{"formula": "GeVO4", "sg": "Cmmm, No. 65", "xc": "r²SCAN+U", "remark": "without LO-TO splitting", "highest optical phonon frequency at Γ [cm-1]": 829}
{"formula": "BiHg3SeS3Br", "sg": "P63mc, No. 186", "xc": "r²SCAN+rVV10", "remark": "without LO-TO splitting", "highest optical phonon frequency at Γ [cm-1]": 321}
{"formula": "magnesium aluminate (MgAl2O4)", "sg": "I-42m, No. 121", "measured": "MgAl2O4 (cubic spinel, Fd-3m): highest zone-centre phonon 768 cm⁻¹ (single crystal, confocal Raman)", "xc": "DFT (r2SCAN)", "remark": "without LO-TO splitting", "highest optical phonon frequency at Γ [cm-1]": 721}
{"formula": "zinc thiogallate (ZnGa2S4)", "sg": "Fd-3m, No. 227", "xc": "DFT (r2SCAN)", "remark": "without LO-TO splitting", "highest optical phonon frequency at Γ [cm-1]": 397}